First-principles data

Calculations on MoWCoAl6 (space group P2, #3) with EAM (force field) yield a lowest ω_opt(Γ) (< 0 if imaginary) of -46.02 cm^-1.

Calculations on RuNb3C2N2 (space group P3m1, #156) with BEEF-vdW yield a mean atomic volume of 11.1 A^3/atom.

Calculations on tialite (Al2TiO5) (-1.2% (001) biaxial strain) with r²SCAN yield a mean atomic volume of 10.0 A^3/atom.

With SevenNet-0 (machine-learned potential), we obtain for ZnInAsSe (space group R3m) (+4.5% biaxial strain in the (0001) plane) an energy relative to the unstrained structure of 25.21 meV per atom and an average in-plane stress (tensile positive) of 3.077 GPa.

Calculations on Ru2Ir2Co (space group R3m, #160) with PBEsol yield a net spin moment of 0.30 μ_B/atom.

With PBEsol, we obtain for Rb2Pb2PAs (space group P3m1, #156) an effective mass of electrons of 0.36 m₀.

With r²SCAN, we obtain for CuIn2AsSe2 (space group I-4m2, #119) an elastic stiffness c44 of 33.29 GPa, a ν_VRH of 0.319, a longitudinal acoustic velocity (polycrystalline average) of 4.054 km/s, a transverse sound velocity v_t of the polycrystalline aggregate of 2.091 km/s and a θ_D from the mean sound velocity of 235.7 K.

Calculations on HgZn5S5Se (space group P3m1, #156) with PBEsol yield a transverse sound velocity v_t of the polycrystalline aggregate of 2.356 km/s and a θ_D from the mean sound velocity of 286.4 K.

With MEAM (force field), we obtain for TiNi3 (space group Pmmn, #59) a mean atomic volume of 12.1 A^3/atom. Experiment gives TiNi3 (P63/mmc) a volume of 11.67 Å³/atom (diffraction).

Calculations on Ag4CuNiSn2 (space group Pm, #6) with PET-OMat-S (machine-learned potential) (remark: without LO-TO splitting) yield a highest phonon wavenumber at q = 0 (without LO–TO splitting) of 179 cm^-1.

With PBEsol, we obtain for GeZrO3 (space group P4mm, #99) a mean atomic volume of 13.8 A^3/atom.

Calculations on C10H10Cl4N2Pt (space group C2/m, #12) (2 GPa) with r2SCAN+D3(BJ) yield a cell parameter a of 9.738 Å, a lattice parameter b of 11.46 Å, a lattice constant c of 6.637 Å, a crystallographic density D_x of 2.886 g/cm^3, an average nearest-neighbor distance of 1.321 Å and a shortest bond length from Cl to its first coordination sphere of 2.298 Å. In the lab, C10H10Cl4N2Pt (C2/m) shows b = 11.695 Å (single crystal, 173 K, single-crystal X-ray diffraction, on the paper's own axes).

With rev-vdW-DF2, we obtain for Zr2NbSi2 (space group P4/mbm, #127) (uniaxial strain ∥ [110]: -3.6%) a DOS near E_F (about ±0.2 eV) of 0.426 states/eV per atom.

With PBEsol, we obtain for Co3PdNi4 (space group C2/m) (at 2.5 GPa) a DOS near E_F (about ±0.2 eV) of 1.117 states/eV per atom, a spin polarization near the Fermi level of -71.77 % and a maximum local spin moment of 1.713 Bohr magnetons.

Calculations on Tl2MnSnTe4 (space group I-42m, #121) (-1% (001) biaxial strain) with r²SCAN yield a maximum local spin moment of 4.371 Bohr magnetons, an energy relative to the unstrained structure of 1.015 meV per atom and an average in-plane stress (tensile positive) of -0.447 GPa.

Calculations on TiIrSi (space group Pnma, #62) (uniaxial strain ∥ [001]: +1%) with TPSS yield a DOS near E_F (about ±0.4 eV) of 0.648 states/eV per atom.